DFT results

Task: estimate the GGA-PBEsol result for Al2CoCu2 (#139).
Answer: mean atomic volume 11.8 Å3/atom

Q: What does r2SCAN+D3(BJ)-ATM+SOC give for V2GaC MAX phase (+2% biaxial strain in the (0001) plane)?
A: The mean atomic volume is 11.9 Å3/atom.

Experiment gives Fe (Im-3m) a volume of 11.73 Å³/atom (diffraction).
Q: What does MS-B86bl give for bcc iron (spins parallel)?
A: The mean atomic volume is 11.1 Å3/atom.

Q: What does r2SCAN+D3(BJ) give for Hf4SnS5Se5 (P3m1)?
A: The mean atomic volume is 24.0 Å3/atom.

Q: What does PBEsol+D3 give for SbS (#164) (remark: doubtful: it relaxed to a cell whose proportions differ from the given one's by over 8%)?
A: The mean atomic volume is 23.9 Å3/atom.

Task: estimate the r²SCAN result for Mg4InSe5 (I4/mmm).
Answer: mean atomic volume 21.6 Å3/atom

Task: estimate the SevenNet-0 (machine-learned potential) result for Co5Ni (#65) (+1.6% uniaxial strain along [100]).
Answer: mean atomic volume 10.9 Å3/atom

Task: estimate the MACE-MPA-0 (machine-learned potential) result for CaMgSn2Al (I-4m2).
Answer: mean atomic volume 26.5 Å3/atom

Task: estimate the CHGNet 0.3.0 (machine-learned potential) result for NaAgTa2N4 (P1) (at 8 GPa).
Answer: mean atomic volume 14.2 Å3/atom

Task: estimate the GGA-PBEsol result for TiTaCu5Pt (Pmm2) (-2.4% biaxial strain in the (001) plane).
Answer: mean atomic volume 13.1 Å3/atom

Q: What does r2SCAN+rVV10 give for TiPt2Se5Te (#8)?
A: The mean atomic volume is 23.5 Å3/atom.

Q: What does GGA-PBEsol give for RbUF6 (#148)?
A: The mean atomic volume is 18.0 Å3/atom.